{"formula": "ZnSnPbCl6", "sg": "P312", "case": "on the lattice of CdSnPbCl6", "xc": "PBEsol", "calculated lowest direct bandgap [eV]": 1.594}
{"formula": "Y3AlN4", "sg": "P-43m", "xc": "HSE06", "calculated lowest direct bandgap [eV]": 1.721}
{"formula": "Sr2Cl2BrI", "sg": "R3m", "case": "biaxial ε_∥ = +2.4%, (0001) plane", "xc": "HSE06@PBE", "calculated lowest direct bandgap [eV]": 5.315}
{"formula": "NaBBr4", "sg": "Cmcm", "xc": "PBE+D3(BJ)", "calculated lowest direct bandgap [eV]": 4.330}
{"formula": "Zn2MoWO8", "sg": "I-4", "xc": "PBE", "calculated lowest direct bandgap [eV]": 3.031}
{"formula": "ordered Hg0.5Zn0.5Te", "sg": "P-4m2", "case": "biaxial ε_∥ = -3%, (110) plane", "xc": "TPSS", "remark": "doubtful: the gap is so narrow that the bands may be crossed or inverted", "calculated lowest direct bandgap [eV]": 0.097}
{"formula": "B1 ZnO", "xc": "PBE0@PBE", "calculated lowest direct bandgap [eV]": 4.463, "expt.": "ZnO (P63mc): band gap = 3.2 eV (bulk)"}
{"formula": "KO4Br", "sg": "I41/a", "xc": "PBE", "calculated lowest direct bandgap [eV]": 3.078}
{"formula": "CsKH2", "sg": "R-3m", "case": "on the lattice of CsRbH2", "xc": "PBE+SOC", "calculated lowest direct bandgap [eV]": 2.635}
{"formula": "ScB3N4", "sg": "P3m1", "xc": "GW (G0W0 from PBE)", "calculated lowest direct bandgap [eV]": 3.011}
{"formula": "W2MoO9", "sg": "Cmmm", "case": "-1.5% uniaxial strain parallel to [010]", "xc": "vdW-DF2", "calculated lowest direct bandgap [eV]": 0.972}
{"formula": "Bi2BrICl4", "case": "sheet, +1.5% biaxial strain in its plane", "xc": "GLLB-SC", "calculated lowest direct bandgap [eV]": 5.107}
{"formula": "Y3InGa3AlN8", "sg": "Pm", "case": "+3% uniaxial strain parallel to [001]", "xc": "HSE06@PBE", "calculated lowest direct bandgap [eV]": 2.602}
{"formula": "AgCuO", "sg": "Cmcm", "xc": "PBE", "calculated lowest direct bandgap [eV]": 1.096}
{"formula": "H3TeCCl3", "sg": "P21/c", "xc": "rev-vdW-DF2", "calculated lowest direct bandgap [eV]": 2.933}
{"formula": "ordered Mg0.8Zn0.2O", "sg": "R-3m", "case": "-1% uniaxial strain parallel to [0001]", "xc": "vdW-DF", "calculated lowest direct bandgap [eV]": 3.878}
{"formula": "Cd4Hg4S7Se", "sg": "Pm", "case": "-0.5% biaxial strain in the (001) plane", "xc": "RPBE", "calculated lowest direct bandgap [eV]": 0.416}
{"formula": "KNa2AgO2", "sg": "I4mm", "xc": "HSE06", "calculated lowest direct bandgap [eV]": 3.684}
{"formula": "monoclinic RbTaO3", "xc": "HSE06@PBE", "calculated lowest direct bandgap [eV]": 5.501}
{"formula": "LaNbO4", "sg": "P-4m2", "case": "on the lattice of LuNbO4", "xc": "HSE06@PBE", "calculated lowest direct bandgap [eV]": 2.849, "expt.": "unstrained LaNbO4 (monoclinic fergusonite, C2/c): band gap = 4.35 eV (powder, UV-vis diffuse reflectance)"}
{"formula": "Pb2HfTiO6", "sg": "P4/mmm", "case": "at a pressure of 20 GPa", "xc": "PBEsol", "calculated lowest direct bandgap [eV]": 1.514}
{"formula": "ordered Cd0.5Zn0.5Te", "sg": "R3m", "xc": "HSE06", "calculated lowest direct bandgap [eV]": 1.454}
{"formula": "half-Heusler ScAuSn", "sg": "F-43m", "case": "+3% uniaxial strain along [001]", "xc": "RPBE", "remark": "doubtful: the gap is so narrow that the bands may be crossed or inverted", "calculated lowest direct bandgap [eV]": 1.060}
{"formula": "ordered Ge0.75Si0.25", "sg": "P-4m2", "case": "biaxial ε_∥ = -2%, (100) plane", "xc": "HSEsol", "calculated lowest direct bandgap [eV]": 0.771}
{"formula": "Li2TaNbO6", "sg": "R3", "case": "(0001) biaxial strain, ε_∥ = +4.5%, ε_⊥ = 0", "xc": "HSE06@PBE", "calculated lowest direct bandgap [eV]": 5.858}
{"formula": "Sc3InN4", "sg": "R-3m", "xc": "PBE0", "calculated lowest direct bandgap [eV]": 3.576}
{"formula": "YSc2InN4", "sg": "R-3m", "case": "-2.4% uniaxial strain parallel to [0001]", "xc": "optB88-vdW", "calculated lowest direct bandgap [eV]": 1.656}
{"formula": "CdZnSSe", "sg": "Pmc21", "case": "-1.2% uniaxial strain along [010]", "xc": "PBEsol+D3(BJ)", "calculated lowest direct bandgap [eV]": 0.976, "expt.": "Cd0.5Zn0.5S0.5Se0.5 (wurtzite, P63mc): band gap = 2.43 eV (film, 300 K, optical transmission)"}
{"formula": "SiC", "sg": "P-6m2", "case": "+2% uniaxial strain parallel to [1-100]", "xc": "HSE06", "calculated lowest direct bandgap [eV]": 2.642, "expt.": "unstrained SiC (cubic, F-43m): smallest direct gap = 6.0 eV (300 K)"}
{"formula": "PbZn5STe5", "sg": "P3m1", "xc": "HSEsol", "calculated lowest direct bandgap [eV]": 1.230}
{"formula": "MgZnSeTe", "sg": "Pmm2", "xc": "r2SCAN", "calculated lowest direct bandgap [eV]": 1.832}
{"formula": "WTeO6", "sg": "Fm-3m", "xc": "PBE0@PBE", "calculated lowest direct bandgap [eV]": 4.228}